Simulation summary

| Compound | Space group | Case | experiment | Method | Remark | Result |
|---|---|---|---|---|---|---|
| Ge2MoCrTe6 | - | sheet, +2% uniaxial strain in its plane, at right angles to a shortest lattice vector | - | PW91 | - | net moment 0.60 μB/atom |
| Si2C3 | R3m | at 3 GPa | - | GGA-PBEsol | - | density of states within about 0.2 eV of the Fermi level 0.072 states/eV per atom |
| PdCd | P-6m2 | on the lattice of AgCd | - | GGA-PBE | - | elastic constant C13 45.11 GPa; elastic constant C33 107.7 GPa; elastic constant C44 21.07 GPa; Poisson's ratio (Hill average) 0.341; longitudinal speed of sound in a polycrystal 3.050 km/s; transverse speed of sound in a polycrystal 1.500 km/s |
| Zr3Ge3N8 | C2 | -1% biaxial strain in the (100) plane | - | r²SCAN | - | theoretical smallest direct gap 2.010 eV |
| GeSiO4 | C2221 | -1% uniaxial strain along [001] | - | HSE06@PBE | - | theoretical band gap 6.09 eV |
| FeCoPtNi | P2/m | - | Fe0.25Co0.25Ni0.25Pt0.25 (alloy, Fm-3m): saturation moment per atom = 1.456 μB (50 K, isothermal magnetization curve) | r²SCAN | - | net moment 1.47 μB/atom |
| GeSi3 | Pmn2_1 | - | - | GGA-PBEsol | doubtful | mean electron mass 0.26 m_e |
| CdZnSSe | P3m1 | - | - | GGA-PBE | - | lattice constant a 4.108 Å; lattice constant c 13.59 Å; density 4.831 g/cm³; mean distance to the nearest neighbour 2.467 Å |
| BaPbZr2O6 | I4mm | - | - | GGA-PBEsol | - | volume 14.6 Å³/atom |
| Ag2Ni3Sn2 | C2/m | -1.5% uniaxial strain along [010] | - | GGA-PBE | - | longest distance from Ag to its first shell of neighbours 2.878 Å; mean transverse strain 0.554 % |
| NaBaGaF6 | P312 | - | - | PET-MAD-S 1.6 (machine-learned potential) | - | energy of formation -3.42 eV/atom |
| GaAlO3 | R32 | - | - | PBE+SOC | - | volume 9.4 Å³/atom |